tetragonal scheelite BiVO4, (112) facet; r²SCAN+U; surface energy 0.52 J m-2
Cs3GdSc2O6 (C2/m); DFT-HSE06; theoretical band gap Eg 3.58 eV
Pd5Cu4Be9 (P4/mmm, #123); DFT-r2SCAN; G 69 GPa; elastic modulus (E) 183 GPa
Yb2NiZnSn2 (Pmc21, #26), (011) facet; DFT-r2SCAN (remark: on the Yb2NiSn side of (011), with the saddle 0.28 eV below the gas); NH3 dissociation barrier starting from the gas-phase molecule at the r2SCAN level 0.00 eV
Li2YPt3 (P6/mmm, #191); DFT-r2SCAN; net magnetic moment μ 0.00 μB per atom
Pr3Nd2Pt2Bi (I-42m, #121), H_{i} center; DFT-r2SCAN (remark: 4f moments left out); single-atom hydrogen binding energy in the host 1.03 eV; lattice volume expansion due to a single hydrogen interstitial 2.8 Å3; Δμ_tot of the cell upon incorporation of a single H atom 0.00 μ_B
Na3LuY2(P2S6)3 (P1, #1); G0W0@r²SCAN; theoretical G₀W₀ gap 4.25 eV
MoPt3 (C2/m, #12); DFT-PBEsol; E_form -0.33 eV per atom
Mo2N3 (Cmcm, #63); DFT-PBEsol; mass per unit volume 7.30 g/cm³; E_compound − E_competing phases 195 meV/atom; density of states at the Fermi level 0.40 per eV per atom
Zr25Te48 (P-31m, #162); DFT-r2SCAN; volume per atom 31.7 Å³/atom
Cr2N (Pbcn, #60); DFT-r2SCAN; incompressibility 157 GPa [expt.: Cr2N (P-31m): bulk modulus = 275 GPa (powder, synchrotron X-ray diffraction in a diamond anvil cell)]
BaSiTeSe2 (Pnma, #62); DFT-r2SCAN; net magnetic moment μ 0.00 μB per atom
FeCoB (Ima2, #46), (100) facet; DFT-r2SCAN; surface energy 2.91 J m-2
NbV3O10 (Pmn21, #31), Cu_{i} center; DFT-r2SCAN; single-atom copper binding energy in the host 0.45 eV; lattice volume expansion due to a single copper interstitial -7.5 Å3; Δμ_tot of the cell upon incorporation of a single Cu atom 1 μ_B
NiAs2O6 (P-31m, #162); DFT-r2SCAN; G 97 GPa; elastic modulus (E) 246 GPa
Ni2Sn (P4/nmm); DFT-r2SCAN; theoretical band gap Eg 0.00 eV